{"compound": "Mg2Cd3Se3Te2", "space_group": "R3m, No. 160", "method": "B1WC", "calculated smallest valence-to-conduction band gap at the same k-point [eV]": 1.208}
{"compound": "CsCl2", "space_group": "I4/mmm, No. 139", "system": "-1.5% [100] uniaxial strain", "method": "r2SCANh", "calculated smallest valence-to-conduction band gap at the same k-point [eV]": 3.282}
{"compound": "CdSiN2", "space_group": "I-42d", "system": "at 6 GPa", "method": "DFT-HSE06", "calculated smallest valence-to-conduction band gap at the same k-point [eV]": 3.851}
{"compound": "Rb2SrPb2Se4", "space_group": "C2/m, No. 12", "method": "r2SCAN0", "calculated smallest valence-to-conduction band gap at the same k-point [eV]": 2.462}
{"compound": "SrCa5As3At3", "space_group": "Cm, No. 8", "system": "at 6 GPa", "method": "DFT-HSE06", "calculated smallest valence-to-conduction band gap at the same k-point [eV]": 2.301}
{"compound": "In4AlAs5", "space_group": "I-4m2, No. 119", "system": "at the lattice parameters of In4AlP5", "method": "DFT-HSE06", "calculated smallest valence-to-conduction band gap at the same k-point [eV]": 1.400}
{"compound": "NbCuSe2", "space_group": "P63mc", "method": "DFT-HSE06", "remark": "doubtful", "calculated smallest valence-to-conduction band gap at the same k-point [eV]": 1.548}
{"compound": "SrInO6I", "space_group": "P312, No. 149", "system": "at the lattice parameters of RaInO6I", "method": "DFT-HSE06", "calculated smallest valence-to-conduction band gap at the same k-point [eV]": 3.878}
{"compound": "In3GaSbAs3", "space_group": "Amm2, No. 38", "method": "ωB97X", "remark": "doubtful: the run may have ended in a false, metastable or unconverged electronic or spin state", "calculated smallest valence-to-conduction band gap at the same k-point [eV]": 4.051}
{"compound": "CaAl4As4Se", "space_group": "R3m, No. 160", "method": "evGW0@r2SCAN", "calculated smallest valence-to-conduction band gap at the same k-point [eV]": 2.274}
{"compound": "CsScSe2", "space_group": "R3m", "method": "DFT-HSE06", "calculated smallest valence-to-conduction band gap at the same k-point [eV]": 2.797}
{"compound": "vacancy-ordered double perovskite Rb2SnCl6", "space_group": "Fm-3m", "system": "+1% uniaxial strain along [001]", "method": "r2SCAN+D3(BJ)", "calculated smallest valence-to-conduction band gap at the same k-point [eV]": 2.958, "expt.": "unstrained Rb2SnCl6 (Fm-3m): optical gap = 4.42 eV (powder, diffuse reflectance)"}
{"compound": "BeHgS2", "space_group": "P-4m2, No. 115", "system": "-2.25% [001] uniaxial strain", "method": "DD-RSH-CAM", "calculated smallest valence-to-conduction band gap at the same k-point [eV]": 2.374}
{"compound": "InAlPAs", "space_group": "Pmm2, No. 25", "system": "at the lattice parameters of InGaPAs", "method": "M06-SX", "calculated smallest valence-to-conduction band gap at the same k-point [eV]": 1.767}
{"compound": "Ag2ZnSiO4", "space_group": "Pc, No. 7", "system": "(001) in-plane biaxial strain of +3%", "method": "DFT-HSE06", "calculated smallest valence-to-conduction band gap at the same k-point [eV]": 2.200, "strain energy per atom [meV/atom]": 8.446, "mean biaxial stress (tension positive) [GPa]": 3.458}
{"compound": "BeZnSe2", "space_group": "Pna21, No. 33", "system": "at 6 GPa", "method": "mBJ", "calculated smallest valence-to-conduction band gap at the same k-point [eV]": 3.876}
{"compound": "MgHg2ZnTe4", "space_group": "P-4m2", "method": "DFT-HSE06", "calculated smallest valence-to-conduction band gap at the same k-point [eV]": 1.126}
{"compound": "HgZnTe2", "space_group": "Pmc21, No. 26", "method": "DFT-HSE06", "calculated smallest valence-to-conduction band gap at the same k-point [eV]": 0.966}
{"compound": "KNa2P", "space_group": "Pmmn, No. 59", "system": "(001) in-plane biaxial strain of -0.75%", "method": "RS-DDH", "calculated smallest valence-to-conduction band gap at the same k-point [eV]": 1.081}
{"compound": "Ca2LaNbO6", "space_group": "R3, No. 146", "system": "(0001) in-plane biaxial strain of -1%", "method": "DFT-HSE06", "calculated smallest valence-to-conduction band gap at the same k-point [eV]": 5.418}
{"compound": "SnSiO4", "space_group": "I-4", "system": "at 10 GPa", "method": "DFT-HSE06", "calculated smallest valence-to-conduction band gap at the same k-point [eV]": 5.179}
{"compound": "Sr3Al2As3P", "space_group": "C2, No. 5", "system": "-2.4% [100] uniaxial strain", "method": "DFT-HSE06", "calculated smallest valence-to-conduction band gap at the same k-point [eV]": 1.936, "strain energy per atom [meV/atom]": 3.798, "stress along the uniaxial loading direction (positive for tension) [GPa]": -1.886}
{"compound": "BeZnGe2N4", "space_group": "I-4", "method": "HISS+SOC", "calculated smallest valence-to-conduction band gap at the same k-point [eV]": 4.710}
{"compound": "Cs3LaY2S6", "space_group": "Cm", "method": "DFT-HSE06", "calculated smallest valence-to-conduction band gap at the same k-point [eV]": 3.610}